Calculated properties

formula & space group & functional & result & experiment \\
\hline
trigonal ordered Ba$_{0.5}$Sr$_{0.5}$Mg$_2$N$_2$ & P-3m1 & HSE & calculated least direct gap 2.18 eV & - \\
tetragonal palladium tin oxide (PdSn$_2$O$_6$) & P4$_2$/mnm & r²SCAN & calculated least direct gap 1.19 eV & - \\
rhombohedral yttrium copper oxide (YCuO$_2$) & R-3m & r2SCAN+U & calculated least direct gap 3.51 eV & - \\
K3GaO3 & P63/m & HSE & calculated least direct gap 3.67 eV; density 2.72 g/cm³; energy above competing phases 106 meV/atom & - \\
monoclinic BiTaO$_4$ (bismuth orthotantalate) & C2/c & HSE & calculated least direct gap 4.23 eV; calculated band gap with spin-orbit coupling 3.84 eV; density 9.03 g/cm³; energy above competing phases 8 meV/atom & BiTaO4 (phase not stated): band gap = 2.6 eV, density = 9.149 g/cm³ (from XRD lattice parameters); BiTaO4 (P-1): band gap = 3.06 eV (powder, UV-vis diffuse reflectance) \\
α-PbO & P4/nmm & HSE & calculated least direct gap 3.23 eV & smallest direct gap = 2.84 eV (300 K, optical absorption) \\
tetragonal lithium vanadium nitride (LiVN$_2$) & I-42d & HSE & calculated least direct gap 2.68 eV & - \\
TaCoGe & F-43m & HSE & calculated least direct gap 2.28 eV & - \\
1T-platinum disulphide & - & HSE & calculated least direct gap 1.62 eV & - \\
MgZnO2 & R-3m & r²SCAN & calculated least direct gap 3.72 eV & MgZnO2 (alloy, P63mc): band gap = 4.5 eV (film) \\
2H-MoSe2 & P63/mmc & HSE & calculated least direct gap 1.87 eV; calculated band gap with spin-orbit coupling 1.46 eV & smallest direct gap = 1.42 eV (bulk), band gap = 1.2 eV (single crystal, optical absorption) \\
monoclinic barium tantalum niobium oxide (BaTaNbO$_6$) & P2/m & r2SCANh & calculated least direct gap 4.53 eV; calculated band gap with spin-orbit coupling 3.93 eV; density 6.79 g/cm³; energy above competing phases 1 meV/atom & - \\
orthorhombic palladium platinum selenide (PdPt$_2$Se$_3$) & Pccm & HSE & calculated least direct gap 0.82 eV; calculated band gap with spin-orbit coupling 0.48 eV; density 10.31 g/cm³; energy above competing phases 106 meV/atom & - \\
Sb2B3N3 & P321 & HSE & calculated least direct gap 1.26 eV & - \\
trigonal strontium vanadium oxide (Sr$_5$V$_3$O$_{13}$) & P-3 & HSE & calculated least direct gap 3.84 eV & - \\
CdI2-type hafnium(IV) selenide & - & HSE & calculated least direct gap 2.26 eV & smallest direct gap = 2.02 eV (1T, reflectivity) \\
rhombohedral silver scandium selenide (AgScSe$_2$) & R3m & HSE & calculated least direct gap 2.44 eV & - \\
tetragonal BeAu$_2$SiSe$_4$ & I-4 & HSE & calculated least direct gap 1.32 eV & - \\
orthorhombic Rb$_3$PO$_4$ (rubidium orthophosphate) & Pnma & HSE & calculated least direct gap 5.42 eV & - \\
orthorhombic AtBr (astatine bromide) & Pnma & HSE06+D3 & calculated least direct gap 2.04 eV; density 6.74 g/cm³ & - \\
monoclinic Be$_2$AlPN$_4$ & Pc & HSE & calculated least direct gap 6.68 eV; density 3.27 g/cm³; energy above competing phases -5 meV/atom & - \\
rhombohedral As$_4$S$_3$ (tetraarsenic trisulfide) & R3m & HSE & calculated least direct gap 3.07 eV & - \\
orthorhombic K-Zn-Sn compound K$_2$ZnSn & Cmcm & HSE & calculated least direct gap 0.93 eV; calculated band gap with spin-orbit coupling 0.58 eV; density 3.00 g/cm³; energy above competing phases -31 meV/atom & - \\
Ba2ZrO3(TeO3) & Cm & HSE & calculated least direct gap 3.33 eV; calculated band gap with spin-orbit coupling 3.05 eV & - \\
cubic potassium copper selenide (KCuSe$_4$) & P2$_1$3 & HSE & calculated least direct gap 2.17 eV; calculated band gap with spin-orbit coupling 2.13 eV & - \\
trigonal AlSiCN & P3m1 & HSE & calculated least direct gap 5.41 eV; density 3.25 g/cm³; energy above competing phases 35 meV/atom & - \\
orthorhombic NO$_2$F (nitryl fluoride) & Fdd2 & HSE & calculated least direct gap 6.80 eV & - \\
rhombohedral Na$_2$InHf$_2$O$_2$N$_3$ & R-3m & HSE & calculated least direct gap 2.46 eV; density 7.84 g/cm³; energy above competing phases 102 meV/atom & - \\
MgSeO4 & Imma & HSE & calculated least direct gap 5.24 eV; density 3.85 g/cm³; energy above competing phases 38 meV/atom & - \\
monoclinic potassium zinc oxide (K$_4$ZnO$_3$) & Cc & HSE & calculated least direct gap 2.92 eV & - \\
monoclinic SrLu$_3$AlSiO$_9$ & P2$_1$/c & HSE & calculated least direct gap 5.95 eV & - \\
monoclinic scandium selenide (ScSe$_2$) & C2/m & HSE & calculated least direct gap 1.70 eV & - \\